CaPtPb2O6 in Cmmm
functional: LDA
remark: doubtful
density of electronic states g(E) within roughly 0.2 eV on either side of the Fermi level: 0.288 states/eV per atom

hexagonal aluminum antimonide AlSb in P6<sub>3</sub>/mmc, +2% equibiaxial strain in (0001)
functional: LDA
density of electronic states g(E) within roughly 0.2 eV on either side of the Fermi level: 0.375 states/eV per atom
mean Fermi speed: 8.380 10⁵ m/s
average in-plane stress (tensile positive): 1.350 GPa

rock-salt BeTe
functional: LDA (VWN)
density of electronic states g(E) within roughly 0.2 eV on either side of the Fermi level: 0.310 states/eV per atom
mean Fermi speed: 6.576 10⁵ m/s

rhombohedral Ge<sub>4</sub>CuSSe<sub>4</sub> in R3m
functional: rVV10
density of electronic states g(E) within roughly 0.2 eV on either side of the Fermi level: 0.334 states/eV per atom

cubic Y-Cu-Pd compound Y<sub>2</sub>CuPd in Fm-3m
functional: HSE
density of electronic states g(E) within roughly 0.2 eV on either side of the Fermi level: 0.590 states/eV per atom
mean Fermi speed: 6.231 10⁵ m/s

Mg3Ir2Cu in Cmmm
functional: mBEEF
density of electronic states g(E) within roughly 0.2 eV on either side of the Fermi level: 0.231 states/eV per atom

Pt6Zn2N in P4/mmm
functional: r²SCAN
density of electronic states g(E) within roughly 0.2 eV on either side of the Fermi level: 0.484 states/eV per atom

tetragonal Ti-Zn-In compound Ti<sub>3</sub>Zn<sub>2</sub>In in P4/mmm
functional: r2SCAN+SOC
density of electronic states g(E) within roughly 0.2 eV on either side of the Fermi level: 1.010 states/eV per atom

cubic niobium oxide NbO in Pm-3m, -0.5% strain applied along the [111] axis
functional: HSE
density of electronic states g(E) within roughly 0.2 eV on either side of the Fermi level: 0.233 states/eV per atom
E(ε) − E(0): 0.357 meV/atom
uniaxial stress (tension positive): -1.803 GPa

rhombohedral ordered PbHgSe<sub>0.5</sub>Te<sub>1.5</sub> in R-3m, fixed Pb<sub>2</sub>Sn<sub>2</sub>SeTe<sub>3</sub> cell
functional: GGA-PBEsol
remark: doubtful
density of electronic states g(E) within roughly 0.2 eV on either side of the Fermi level: 0.296 states/eV per atom

Zr2Ag2GaAl in P-6m2
functional: PBEsol+SOC
density of electronic states g(E) within roughly 0.2 eV on either side of the Fermi level: 0.842 states/eV per atom

cubic Ta-Pt-Cu compound TaPtCu<sub>4</sub> in F-43m
functional: GGA-PBEsol
density of electronic states g(E) within roughly 0.2 eV on either side of the Fermi level: 0.547 states/eV per atom
G<sub>VRH</sub>: 99.85 GPa
modulus of elasticity (Hill average): 260.6 GPa
C<sub>11</sub>: 353.5 GPa
C<sub>12</sub>: 157.8 GPa
C<sub>44</sub>: 101.2 GPa

Mg4CuAg2 in R-3m
functional: r2SCAN+SOC
density of electronic states g(E) within roughly 0.2 eV on either side of the Fermi level: 0.289 states/eV per atom

Mg4RhCu in I422
functional: GGA-PBEsol
density of electronic states g(E) within roughly 0.2 eV on either side of the Fermi level: 0.240 states/eV per atom
G<sub>VRH</sub>: 35.55 GPa
modulus of elasticity (Hill average): 90.59 GPa
C<sub>11</sub>: 98.48 GPa
C<sub>12</sub>: 61.86 GPa
C<sub>13</sub>: 39.21 GPa

Rh2CdIn in P4/mmm
functional: HSE03
density of electronic states g(E) within roughly 0.2 eV on either side of the Fermi level: 0.313 states/eV per atom
mean Fermi speed: 6.559 10⁵ m/s

rock-salt ZrN, +1.5% strain applied along the [111] axis
functional: r²SCAN
density of electronic states g(E) within roughly 0.2 eV on either side of the Fermi level: 0.327 states/eV per atom
mean Fermi speed: 10.21 10⁵ m/s
Drude plasma energy ħω_p averaged over directions: 8.764 eV
unscreened plasma energy in the basal plane: 8.754 eV
Drude plasma frequency for light polarized along c: 8.784 eV
ρ<sub>0λ</sub> averaged over transport directions: 6.853 10⁻¹⁶ Ω m²
lab value: ZrN (Fm-3m): plasma energy = 8.08 eV (film, Drude-Lorentz fit to a published dielectric function), plasma energy = 7.35 eV (film, 295 K, Drude-Lorentz fit to published optical spectra)